DFT results

AlN [F-43m, #216], under an applied pressure of 9 GPa by r²SCAN -> volume 10.0 Å³ per atom [experiment: AlN (P63mc) at ambient pressure: volume 10.43 Å³/atom (diffraction)]
LaTiO3 [P6_3/mmc, #194] by SevenNet-0 (machine-learned potential) -> volume 14.6 Å³ per atom [experiment: LaTiO3 (Pm-3m): volume 12.05 Å³/atom (diffraction)]